GaAlIn₄P₂As₄ in Cm, no. 8 ((001) plane strained biaxially by -0.75%) was studied in PET-MAD-S 1.6+D3(BJ) (machine-learned potential) (remark: without LO-TO splitting), where its top optical phonon equals 367 cm-1.

Within DFT-PBEsol, MgTiRu2 in P4/mmm is found to have a phonon-limited resistivity at 300 K of 15.8 μΩ cm.

Within rev-vdW-DF2, Bi₂S₂Te in C2/m, no. 12 (uniaxial ε_[100] = +1.5%, ε⊥ = 0) is found to have an energy relative to the unstrained cell of 1.638 meV/atom and a uniaxial stress, positive in tension of 1.169 GPa.

Within DFT (LDA), Rh2PdGa in I4/mmm is found to have a volume of 13.6 Å³/atom.

Within DFT-PBEsol, Al₃GaInP₅ in Imm2, no. 44 ((001) plane strained biaxially by +1%) (remark: without LO-TO splitting) is found to have a top optical phonon of 451 cm-1.

MgCaO₂ in Pmmn, no. 59 ((001) plane strained biaxially by +0.8%) was studied in DFT-HSE06, where its calculated smallest direct gap equals 5.838 eV.

Within rVV10, FeC₂N₂S₂ in P-1, no. 2 is found to have a calculated band gap of 0.36 eV. In the lab, FeC2N2S2 (C2/m) shows a band gap of 3.2 eV (powder, diffuse reflectance).

Ge2BiSbSe5 in Cm (-1% uniaxial strain along [100]) was studied in DFT-r2SCAN (remark: without LO-TO splitting), where its top optical phonon equals 207 cm-1.

Within PBEsol on HSE06 bands with spin–orbit coupling, In₂BeSiN₄ in I-42m, no. 121 is found to have an electron mobility at 300 K (mean over directions) of 566.1 cm²/(V s), an electron mobility at 300 K (in the basal plane) of 560.0 cm²/(V s), an electron mobility at 300 K (along c) of 578.4 cm²/(V s), a hole mobility at 300 K (mean over directions) of 45.56 cm²/(V s), a hole mobility at 300 K (in the basal plane) of 42.10 cm²/(V s) and a hole mobility at 300 K (along c) of 52.47 cm²/(V s).

AlGa₅As₂Sb₄ in P3m1, no. 156 was studied in PET-OMAD-S (machine-learned potential), where its elastic constant C44 equals 25.53 GPa, its Poisson's ratio (Hill average) equals 0.268, its Vickers hardness (empirical estimate) equals 4.317 GPa, its longitudinal speed of sound in a polycrystal equals 4.144 km/s, its transverse speed of sound in a polycrystal equals 2.333 km/s and its elastic Debye temperature equals 258.6 K.

Within DFT (LDA), ordered In₀.₅Al₀.₅N in R3m, no. 160 ((10-10) plane strained biaxially by +1.5%) is found to have a calculated band gap of 0.68 eV. As measured, In0.5Al0.5N (alloy, wurtzite, P63mc) has an optical gap of 2.56 eV (film, sputtered on sapphire, degenerate n-type 10^20-10^21 cm-3, Burstein-Moss shifted).

Within PET-MAD-S 1.6 (machine-learned potential), AlB₄N₅ in I-4m2, no. 119 (-1% uniaxial strain parallel to [110]) is found to have an energy relative to the unstrained cell of 1.004 meV/atom and a uniaxial stress, positive in tension of -4.887 GPa.

AlCsS₂ in C2/c, no. 15 (+0.8% uniaxial strain parallel to [010]) was studied in DFT-HSE06, where its calculated smallest direct gap equals 4.426 eV.

Within DFT-PBEsol, Sr4Sb2O in I4mm (+2% uniaxial strain along [001]) (remark: doubtful) is found to have a mean electronic relative permittivity of 8.659 and a long-wavelength refractive index (mean over directions) of 2.943.

Within SevenNet-l3i5 (machine-learned potential), Cr2O in P-3m1 (remark: not the ground state) is found to have a lowest optical phonon at the zone centre (negative if imaginary) of -142.6 cm⁻¹.

AlAg₂AsS₄ in P1, no. 1 ((001) plane strained biaxially by +2.4%) was studied in DFT-HSE06, where its calculated band gap equals 1.88 eV.

Within DFT-r2SCAN, TaNaKRbSe₄ in I-4, no. 82 is found to have a hole mass (harmonic mean over directions) of 1.488 m_e and a highest zone-centre vibration of the computed cell of 273.9 cm⁻¹.

Within PET-OMat-S (machine-learned potential), PdPtAuCu2 in Cm (at 5 GPa) (remark: without LO-TO splitting) is found to have a top optical phonon of 210 cm-1.

Ta2WSnS8 in P3m1 was studied in DFT-HSE06 (remark: doubtful: it includes the strain energy of another functional's geometry), where its energy of formation equals -0.77 eV/atom.

Fe₃Co₂ in C2/m, no. 12 was studied in MEAM (force field), where its shear modulus (Hill average) equals 68.01 GPa, its Young's modulus (Hill average) equals 183.3 GPa, its Poisson's ratio (Hill average) equals 0.348, its longitudinal speed of sound in a polycrystal equals 5.946 km/s, its transverse speed of sound in a polycrystal equals 2.874 km/s and its elastic Debye temperature equals 425.9 K.

Within r²SCAN+D3(BJ)-ATM, ordered Al₀.₇₅Ga₀.₂₅O in C2, no. 5 is found to have a mean electronic relative permittivity of 4.139 and a long-wavelength refractive index (mean over directions) of 2.034.

Within RPA@r²SCAN, TiGeO₄ in Cmmm, no. 65 is found to have an energy of formation of -2.52 eV/atom.

Within optB88-vdW, IrV₃Zr₂ in R-3m, no. 166 is found to have a volume of 16.5 Å³/atom.

Cs₂GeF₂Cl₄ in I4/mmm, no. 139 (at 3 GPa) was studied in r²SCAN+D3(BJ), where its lowest optical phonon at the zone centre (negative if imaginary) equals 14.46 cm⁻¹, its mean electronic relative permittivity equals 2.786, its long-wavelength refractive index (mean over directions) equals 1.669 and its birefringence (extraordinary less ordinary index) equals -0.069.

Within rigid-ion Morse (force field), Al₄CaSrO₈ in Pm, no. 6 is found to have a transverse speed of sound in a polycrystal of 4.168 km/s and an elastic Debye temperature of 630.3 K.

MnAgGa in P63/mmc was studied in PET-OMat-S (machine-learned potential), where its elastic constant C44 equals 21.89 GPa, its Poisson's ratio (Hill average) equals 0.371, its longitudinal speed of sound in a polycrystal equals 3.809 km/s, its transverse speed of sound in a polycrystal equals 1.722 km/s and its elastic Debye temperature equals 229.3 K.

Co₇Rh in Fm-3m, no. 225 (same cell size and shape as RhCu₇) was studied in PET-OMat-S (machine-learned potential) (remark: without LO-TO splitting), where its top optical phonon equals 224 cm-1.

Within AK13, Ga₃CuP₂S₂ in P-4m2, no. 115 is found to have a hole mass (harmonic mean over directions) of 0.719 m_e.

Al₄AgCuCo₄ in Pm, no. 6 was studied in DFT-PBEsol, where its bulk modulus equals 146 GPa.

NbMg₄O₅ in I4/m, no. 87 was studied in DFT-r2SCAN, where its volume equals 9.9 Å³/atom.

Within MACE-MPA-0 (machine-learned potential), Ga₂Pd₃Ba in P6/mmm, no. 191 is found to have a lowest optical phonon at the zone centre (negative if imaginary) of 38.86 cm⁻¹.

Sr₄SbCl₅ in Immm, no. 71 was studied in r²SCAN+D3(BJ)-ATM, where its calculated smallest direct gap equals 1.639 eV.